Calculated properties

r²SCAN run on YAsTe (P4/nmm), at 4.5 GPa finished: density of states within about 0.2 eV of the Fermi level = 0.324 states/eV per atom
HSE run on In2GaAsBi2 (I-4m2), on the lattice of In2GaAsSb2 finished: density of states within about 0.2 eV of the Fermi level = 0.017 states/eV per atom
optB86b-vdW+U run on EuAuGe (P-6m2) (remark: doubtful) finished: density of states within about 0.2 eV of the Fermi level = 0.363 states/eV per atom
GGA-PBEsol run on ordered AgIn0.5Ga0.5 (P4/mmm), with the lattice vectors of Mg2InGa finished: density of states within about 0.2 eV of the Fermi level = 0.396 states/eV per atom
HSE12s+SOC run on Nb4TaCN4 (P-6m2) finished: density of states within about 0.2 eV of the Fermi level = 0.224 states/eV per atom
vdW-DF3-opt1 run on SnGe5 (Imm2), under biaxial strain of +3% in the (010) plane finished: density of states within about 0.2 eV of the Fermi level = 0.073 states/eV per atom
HSE run on ZrNbV2N4 (Pmm2) finished: density of states within about 0.2 eV of the Fermi level = 0.354 states/eV per atom
MGGAC run on Ti5In (P-62m) finished: density of states within about 0.2 eV of the Fermi level = 0.719 states/eV per atom
LDA run on Fe3SnAl2 (P4/mmm), with the lattice vectors of Fe3GaAl2 finished: density of states within about 0.2 eV of the Fermi level = 0.897 states/eV per atom, spin polarisation near the Fermi level = -35.69 %, largest spin moment on one atom = 0.570 μB
vdW-DF-cx run on LuZr3 (P4/mmm) finished: density of states within about 0.2 eV of the Fermi level = 1.553 states/eV per atom, mean Fermi velocity = 2.835 10⁵ m/s
PBEsol+SOC run on SrMgAu2Ge2 (P-3m1) finished: density of states within about 0.2 eV of the Fermi level = 0.361 states/eV per atom
r²SCAN run on CaLaNi2Si4 (Amm2), at 4 GPa finished: density of states within about 0.2 eV of the Fermi level = 0.389 states/eV per atom
HSE run on PtZn2In (I-4m2), on the lattice of PtAu2In finished: density of states within about 0.2 eV of the Fermi level = 0.197 states/eV per atom, mean Fermi velocity = 11.60 10⁵ m/s
MVS run on Ca2Mg2Au4AlGa (C222), -4.5% biaxial strain in the (010) plane, other dimensions held (remark: doubtful) finished: density of states within about 0.2 eV of the Fermi level = 0.372 states/eV per atom
GGA-PBEsol run on Ba2CuZn (R3m), at 4.5 GPa finished: density of states within about 0.2 eV of the Fermi level = 0.875 states/eV per atom, mean Fermi velocity = 3.574 10⁵ m/s
GGA-PBEsol run on Sr2AgGa (P4/mmm) (remark: doubtful) finished: density of states within about 0.2 eV of the Fermi level = 0.675 states/eV per atom, mean Fermi velocity = 4.158 10⁵ m/s
HISS run on Hf2Ti3Ir (R-3m) finished: density of states within about 0.2 eV of the Fermi level = 0.844 states/eV per atom
r²SCAN run on RuWO5 (Amm2) finished: density of states within about 0.2 eV of the Fermi level = 0.234 states/eV per atom
GGA-PBEsol run on Mn2P (P4/nmm) (remark: not the ground state) finished: density of states within about 0.2 eV of the Fermi level = 0.952 states/eV per atom, spin polarisation near the Fermi level = 18.09 %, shear modulus (Hill average) = 85.02 GPa, Young's modulus (Hill average) = 220.1 GPa, elastic constant C11 = 245.5 GPa, elastic constant C12 = 187.6 GPa
TPSS run on Mg2Si3 (Pnnm) (remark: doubtful) finished: density of states within about 0.2 eV of the Fermi level = 0.462 states/eV per atom
r²SCAN run on CuPtAl2 (Pmmm), with the lattice vectors of IrPtAl2 finished: density of states within about 0.2 eV of the Fermi level = 0.290 states/eV per atom, mean Fermi velocity = 8.161 10⁵ m/s, Drude plasma energy (mean over directions) = 6.727 eV, resistivity times mean free path, ρλ (mean over directions) = 10.14 10⁻¹⁶ Ω m²
MS2 run on Laves phase CsBi2 (remark: doubtful) finished: density of states within about 0.2 eV of the Fermi level = 0.754 states/eV per atom
LDA run on RuPt3 (Cmmm) finished: density of states within about 0.2 eV of the Fermi level = 1.563 states/eV per atom, mean Fermi velocity = 3.084 10⁵ m/s
MS1 run on MnFe2Pd3 (P4/mmm), with the lattice vectors of MnFe2Co3 finished: density of states within about 0.2 eV of the Fermi level = 0.718 states/eV per atom, spin polarisation near the Fermi level = -69.67 %, largest spin moment on one atom = 3.777 μB
WC run on TaNiGa (P-6m2) finished: density of states within about 0.2 eV of the Fermi level = 0.763 states/eV per atom, mean Fermi velocity = 2.851 10⁵ m/s
GGA-PBEsol run on MnRh2Ga (Fm-3m), [001] axis strained uniaxially by +1.5% finished: density of states within about 0.2 eV of the Fermi level = 0.626 states/eV per atom, mean Fermi velocity = 2.179 10⁵ m/s, spin polarisation near the Fermi level = 86.47 %, largest spin moment on one atom = 3.418 μB, energy relative to the unstrained cell = 1.720 meV/atom, uniaxial stress, positive in tension = 2.616 GPa
GGA-PBEsol run on VPt2 (I4/mmm) finished: density of states within about 0.2 eV of the Fermi level = 0.719 states/eV per atom, mean Fermi velocity = 3.102 10⁵ m/s
LDA run on Au2PSe4 (I-42m) finished: density of states within about 0.2 eV of the Fermi level = 0.719 states/eV per atom
GGA-PBEsol run on RhSn2 (I4/mcm), under biaxial strain of +2% in the (001) plane, other dimensions fixed finished: density of states within about 0.2 eV of the Fermi level = 0.409 states/eV per atom, energy relative to the unstrained cell = 13.66 meV/atom, mean in-plane stress, positive in tension = 5.406 GPa
GGA-PBEsol run on bcc Mo, [110] axis strained uniaxially by +0.5% finished: density of states within about 0.2 eV of the Fermi level = 0.619 states/eV per atom, mean Fermi velocity = 8.024 10⁵ m/s, Drude plasma energy (mean over directions) = 8.789 eV, resistivity times mean free path, ρλ (mean over directions) = 5.931 10⁻¹⁶ Ω m², energy relative to the unstrained cell = 0.421 meV/atom, uniaxial stress, positive in tension = 1.659 GPa; vs experimental value: Mo (Im-3m): product of resistivity and mean free path = 6.2 10⁻¹⁶ Ω m² (film, 295 K, by Fuchs' model, Fuchs-Sondheimer fit of resistivity against thickness); unstrained Mo (Im-3m): plasma energy = 7.5 eV
HSE run on TiAu2 (I4/mmm) finished: density of states within about 0.2 eV of the Fermi level = 0.314 states/eV per atom, spin polarisation near the Fermi level = 32.56 %, largest spin moment on one atom = 0.667 μB
LDA run on LaPtGe2Si (I4mm) finished: density of states within about 0.2 eV of the Fermi level = 0.281 states/eV per atom